Simulation summary

Sn2Pb3Si3 (Pm); SevenNet-l3i5 (machine-learned potential); volume 33 Å³/atom
In2Ga4PSb5 (Pm); DFT-LDA; volume 28 Å³/atom
MgIn3 (R-3m); GGA-PBE; volume 25 Å³/atom
TlSe (P63/mmc); MACE-MPA-0 (machine-learned potential); volume 35 Å³/atom; vs measured: TlSe (I4/mcm): volume 28.02 Å³/atom (diffraction)